formula, space group, case, method, remark, result, measured
boron nitride, "Pbam, No. 55", -, HSE06+D3, -, calculated band gap 6.55 eV, "BN (hexagonal (α-BN), P63/mmc): band gap = 6.0 eV (approximate)"
Cr1 Na1 P2 S6, "P21/c, No. 14", -, DFT-r2SCAN, -, bulk modulus 17 GPa, -
Na1 Sb1 Sr1, "P63/mmc, No. 194", -, DFT-HSE06, -, calculated band gap 0.71 eV, -
Cu2 Ga1 Ge1, "P21, No. 4", -, DFT-r2SCAN, -, density 7.54 g/cm³; energy above competing phases 171 meV/atom; cohesive energy 3.54 eV/atom; states at Fermi level 0.25 per eV per atom, -
Ba1 N2 Zr1, "P4/nmm, No. 129", -, DFT-HSE06, -, calculated band gap 2.07 eV, "band gap = 1.97 eV (polycrystal, optical absorption edge)"
SbSiTe3, R-3, -, SCAN, -, calculated band gap 0.67 eV, "band gap = 0.6 eV (powder, optical absorption edge)"
Hf1 Mn1 N5 Ti4, "P4/nmm, No. 129", -, DFT-PBEsol, the magnetic order is undecided, largest atomic moment 0.22 μB; magnetisation 0.02 T; size of the spin polarisation at Fermi level 1 %; lead of parallel spins over the best other order 1 meV per magnetic atom, -
Mn1 O5 Sc1 Ti1, "P21/c, No. 14", -, r2SCAN+U, -, net moment 0.00 μB per atom, -
MgTeO3, R-3, -, DFT-r2SCAN, -, energy of formation -1.90 eV per atom, -
Cu1 H1 K2 Mn2 S4, "Aem2, No. 39", -, DFT-r2SCAN, -, energy of formation -0.98 eV per atom, -
Ge1 Ni7, "Fm-3m, No. 225", -, DFT-r2SCAN, -, calculated band gap 0.00 eV, -
In3 S6 Sc1, "P3m1, No. 156", -, r2SCAN+rVV10, -, volume 23.4 Å³ per atom, -
Ir1 Mg2 O4, "P2/m, No. 10", -, DFT-r2SCAN, the magnetic order is undecided, largest atomic moment 0.33 μB; magnetisation 0.03 T; size of the spin polarisation at Fermi level 4 %; lead of parallel spins over the best other order 3 meV per magnetic atom, -
Ti5Co8Rh2In5, I4/mmm, -, "r2SCAN+DMFT at 600 K with a fixed double counting, paramagnetic", -, paramagnet's gap by DMFT 0.0 eV; largest instantaneous local moment along one axis by DMFT 1.56 μB, -
Fe1 O2 Sr1, "Cmcm, No. 63", -, DFT-r2SCAN, -, shear modulus 42 GPa; Young's modulus 111 GPa, -
iron sesquioxide, "C2/m, No. 12", -, r2SCAN linear response, -, Curie-Weiss temperature by linear response -1378 K; mean-field Curie temperature by linear response 1307 K; spin-wave stiffness by linear response 960 meV Å², "Fe2O3 (hematite, R-3c): Curie-Weiss temperature = -2000 K"
Bi1 La1 O2, "P21/m, No. 11", NM calculation, r2SCAN+rVV10, -, energy of formation -2.47 eV per atom, -
Ba1 Ta3 Zn5, "Cmce, No. 64", -, DFT-r2SCAN, -, volume 19.5 Å³ per atom, -
Al1 Li1 Se4 Ti1, "I-4, No. 82", -, HSEsol, -, calculated least direct gap 2.76 eV; calculated band gap with spin-orbit coupling 2.31 eV; density 3.76 g/cm³; energy above competing phases 165 meV/atom, -
aluminium tantalate, "I41/a, No. 88", -, DFT-PBEsol, -, calculated least direct gap 3.63 eV, -
vanadium(III) iodide, "P63/mcm, No. 193", -, r2SCAN+U+rVV10, -, density 5.00 g/cm³; energy above competing phases 31 meV/atom, VI3 (phase not stated): density = 5.21 g/cm³ (298 K)
La1 O2 Zr1, "P-4m2, No. 115", -, DFT-r2SCAN, -, energy of formation -2.85 eV per atom, -
DyV8O12, C2/c, -, r2SCAN+U, -, bulk modulus 185 GPa, -
VSe, R-3m, -, r2SCAN+rVV10, -, largest atomic moment 2.43 μB; magnetisation 0.00 T; lead of parallel spins over the best other order -217.1 meV per magnetic atom, -